MnZn2InN (P4/mmm) was studied in vdW-DF2, where its net moment equals 0.62 μB/atom.

Within PBEsol, VFeGa (I4mm) is found to have an energy of formation of -0.25 eV/atom.

Within PBEsol, hexagonal BaHOI (No. 186) is found to have a mean electron mass of 0.33 m_e.

Within PBEsol, Ti4CoAl3 (Cm) (-0.5% biaxial strain in the (001) plane) is found to have a volume of 15.0 Å³/atom.

Within r2SCAN, trigonal B2S3 (No. 152) is found to have a volume of 18.2 Å³/atom. In experiments on B2S3 (P21/c), the volume is 20.04 Å³/atom (diffraction).

Within HSE06, orthorhombic NbRuCoAl (No. 47) is found to have an energy of formation of -0.58 eV/atom.

Within PBEsol, monoclinic Sr2GeO2S2 (No. 12) (keeping the Sr2SnO2S2 lattice) is found to have a shear modulus (Hill average) of 23.10 GPa, a Young's modulus (Hill average) of 59.39 GPa, a Poisson's ratio (Hill average) of 0.285, a longitudinal speed of sound in a polycrystal of 4.298 km/s and a transverse speed of sound in a polycrystal of 2.356 km/s.

monoclinic Ti2ZrMoSe8 (No. 12) was studied in HSE06, where its net moment equals 0.18 μB/atom.

rhombohedral MnPtTe (No. 160) was studied in SevenNet-0 (machine-learned potential), where its shear modulus (Hill average) equals 4.93 GPa, its Young's modulus (Hill average) equals 14.55 GPa, its elastic constant C11 equals 102.9 GPa, its elastic constant C12 equals 93.35 GPa, its elastic constant C13 equals 94.64 GPa and its elastic constant C33 equals 101.9 GPa.

hexagonal YGe2 (No. 191) was studied in BLYP, where its energy of formation equals -0.38 eV/atom.

Within PBEsol+DMFT, hexagonal Ru2Ge (No. 194) is found to have a largest lasting moment of a d shell in the paramagnet of 0.507 μB, a largest instantaneous moment of a d shell of 1.608 μB and a mass enhancement of the quasiparticles of 1.457.

BaMo2O4 (I41/amd) (on the lattice of CaMo2O4) was studied in PBEsol, where its net moment equals 0.00 μB/atom.

pyrite-type IrO2 (at 5 GPa) was studied in r2SCAN, where its density of states within about 0.4 eV of the Fermi level equals 0.613 states/eV per atom.

Within r2SCAN, trigonal Mg3HgZn4Se8 (No. 156) (under biaxial strain of -3% in the (0001) plane) is found to have an energy relative to the unstrained cell of 15.38 meV/atom and a mean in-plane stress, positive in tension of -3.366 GPa.

Within rVV10, monoclinic C8H2F4O4 (No. 12) (at 4.5 GPa) is found to have a volume of 9.8 Å³/atom.

rhombohedral Mg2Cd2S3Te (No. 160) was studied in r2SCAN, where its bulk modulus equals 53 GPa.

tetragonal YbMn2Sn2 (No. 139) was studied in MACE-MPA-0 (machine-learned potential) (remark: not the ground state), where its energy of formation equals -0.11 eV/atom.

Pb2SSe (R3m) was studied in rVV10, where its lowest optical phonon at the zone centre (negative if imaginary) equals 39.42 cm⁻¹.

Within LDA, tetragonal AgYF4 (No. 123) (remark: doubtful) is found to have a hole mass (harmonic mean over directions) of 6.046 m_e.

monoclinic Ba2HfSe4 (No. 11) was studied in PET-OMat-S (machine-learned potential), where its energy of formation equals -1.72 eV/atom.

Within PBEsol, cubic Co2Sn3Pb (No. 224) (remark: doubtful) is found to have a density of states within about 0.4 eV of the Fermi level of 0.694 states/eV per atom.

triclinic Si4AsN3O2 (No. 1) (P1 chemical order, 54% hetero-pairs) was studied in LDA, where its calculated band gap equals 3.19 eV.

orthorhombic Ag2CdSnSe2Te2 (No. 42) was studied in r2SCAN, where its volume equals 30.9 Å³/atom.

Within r2SCAN, hexagonal Mo4GaPbC2 (No. 187) is found to have a density of 9.891 g/cm³, a mean distance to the nearest neighbour of 2.312 Å, a lattice constant a of 3.171 Å, a lattice constant c of 13.20 Å and a mean distance from the Pb site to its 6 nearest neighbours of 3.034 Å.

trigonal Zn6STe5 (No. 156) (under biaxial strain of -3% in the (10-10) plane) was studied in GW (G0W0@PBEsol), where its calculated smallest direct gap equals 1.255 eV.

rhombohedral Hf2Ti2C3O (No. 166) (at 15 GPa) was studied in rev-vdW-DF2, where its density of states within about 0.2 eV of the Fermi level equals 0.378 states/eV per atom.

monoclinic PtAgRu6 (No. 10) (keeping the CoAgRu6 lattice) was studied in PBEsol, where its density of states within about 0.2 eV of the Fermi level equals 0.880 states/eV per atom, its shear modulus (Hill average) equals 178.1 GPa, its Young's modulus (Hill average) equals 456.3 GPa, its Poisson's ratio (Hill average) equals 0.281, its longitudinal speed of sound in a polycrystal equals 6.456 km/s and its transverse speed of sound in a polycrystal equals 3.562 km/s.

trigonal ordered InSe0.5S0.5 (No. 164) was studied in r2SCAN+D3(BJ), where its lowest optical phonon at the zone centre (negative if imaginary) equals 19.06 cm⁻¹.

Within AM05, B2 TiRu (Pm-3m) is found to have a volume of 14.1 Å³/atom. When it is measured, the volume is 14.47 Å³/atom (diffraction).

Within r2SCAN, GaBSb2 (R3m) is found to have an energy of formation of 0.21 eV/atom.

hexagonal Sc3TiP2 (No. 194) (at 6 GPa) was studied in HSE06, where its density of states within about 0.4 eV of the Fermi level equals 0.400 states/eV per atom.

triclinic C2H14F4O5SZr (No. 2) was studied in HSE06+D3(BJ) (remark: doubtful), where its mean electron mass equals 9.14 m_e.